Calculations on InGaPSb in R3m with PET-OMAD-S (machine-learned potential) yield a ΔEf of -0.06 eV per atom.
Calculations on Nb6BC3 in Amm2 with DFT-PBEsol yield a ΔEf of -0.36 eV per atom.
Calculations on Ca2TiNbO6 in P4/mmm with MACE-MPA-0 (machine-learned potential) yield a ΔEf of -3.02 eV per atom.
Calculations on K2Li8TaNbO10 in P1 with DFT (LDA) yield a ΔEf of -2.57 eV per atom.
With r2SCAN+rVV10, we obtain for HfZrGe2O8 in I-4 (remark: doubtful: it includes the strain energy of another functional's geometry) a ΔEf of -2.88 eV per atom.
Calculations on Si2Ge in Pm with PET-MAD-S 1.6 (machine-learned potential) yield a ΔEf of 0.39 eV per atom.
With MACE-MPA-0 (machine-learned potential), we obtain for YZrPt2 in Amm2 a ΔEf of -1.13 eV per atom.
Calculations on KRb2Ti3P3Br6 in P-62m with DFT (r2SCAN) (remark: doubtful: it includes the strain energy of another functional's geometry) yield a ΔEf of -1.25 eV per atom.
Calculations on a free-standing 2D crystal of ZnHgTi2O4Cl4 with DFT (LDA) (remark: doubtful: it includes the strain energy of another functional's geometry) yield a ΔEf of -1.98 eV per atom.
Calculations on CsAuIBr2 in Fmmm with DFT-PBE yield a ΔEf of -0.95 eV per atom.
With WC, we obtain for ordered Hf0.75Zr0.25N in Pm-3m (remark: doubtful: it includes the strain energy of another functional's geometry) a ΔEf of -1.89 eV per atom.
Calculations on PbCd2Sn2S5 in I4/mmm with r2SCAN+rVV10 yield a ΔEf of -0.64 eV per atom.
With DFT-PBEsol, we obtain for Ga3AlAsN3 in Pm a ΔEf of -0.45 eV per atom.
With PBE+D3(BJ), we obtain for InS in P63/mmc a ΔEf of -0.59 eV per atom. When InS (Pnnm) is measured, the formation enthalpy is -33 kcal/mol, or -0.716 eV/atom (298 K).
With DFT (LDA), we obtain for Ta3CN2 in Amm2 (remark: doubtful: it includes the strain energy of another functional's geometry) a ΔEf of -1.30 eV per atom.
With r2SCAN+D3(BJ), we obtain for Hg3Zn3Se3TeS2 in P31m a ΔEf of -0.50 eV per atom.
Calculations on Co2Ni2PtCuAl6 in Pmm2 with DFT-PBEsol yield a ΔEf of -0.62 eV per atom.
With DFT-PBE, we obtain for Cs2CdF4 in I4/mmm a ΔEf of -2.53 eV per atom.
Calculations on Cd6S3TeSe2 in P31m with DFT-PBE yield a ΔEf of -0.59 eV per atom.
With DFT-PBEsol, we obtain for Pb3Se2Te in C2/c a ΔEf of -0.46 eV per atom.
With DFT-PBE, we obtain for BaScAlB2O7 in R3 a ΔEf of -2.92 eV per atom.
With DFT-PBEsol, we obtain for IrPd2NiGe2 in P-4m2 a ΔEf of -0.42 eV per atom.
Calculations on YGaO3 in R3c with SevenNet-l3i5 (machine-learned potential) yield a ΔEf of -2.65 eV per atom.
With PET-OMat-S (machine-learned potential), we obtain for La2NiPd3Zn3Ge3 in P3m1 a ΔEf of -0.58 eV per atom.
Calculations on TaTiSi2 in Cmmm with DFT-PBE (remark: doubtful: it includes the strain energy of another functional's geometry) yield a ΔEf of -0.35 eV per atom.
Calculations on a sheet of Bi5Sb3S6Se6 with DFT (LDA) (remark: doubtful: it includes the strain energy of another functional's geometry) yield a ΔEf of -0.31 eV per atom.
With DFT-PBE, we obtain for HfPdSi in Pnma (remark: doubtful: it includes the strain energy of another functional's geometry) a ΔEf of -0.95 eV per atom.
Calculations on LiAgBi2O6 in R3 with DFT (r2SCAN) yield a ΔEf of -0.97 eV per atom.
With PET-OMat-S (machine-learned potential), we obtain for Ru2N in R-3m a ΔEf of 0.49 eV per atom.
Calculations on ZnCdMn4S8 in F-43m with PW91 (remark: doubtful: it includes the strain energy of another functional's geometry) yield a ΔEf of -0.59 eV per atom.
Calculations on HfTiO4 in Pc with MACE-MPA-0+D3(BJ) (machine-learned potential) yield a ΔEf of -3.50 eV per atom. In experiments on HfTiO4 (orthorhombic alpha-PbO2 type, disordered, Pbcn), the formation enthalpy is -2034 kJ/mol (powder, 298 K, oxide-melt solution calorimetry with tabulated oxide enthalpies).
Calculations on ScInGa2O6 in R3 with MS2 (remark: doubtful: it includes the strain energy of another functional's geometry) yield a ΔEf of -2.24 eV per atom.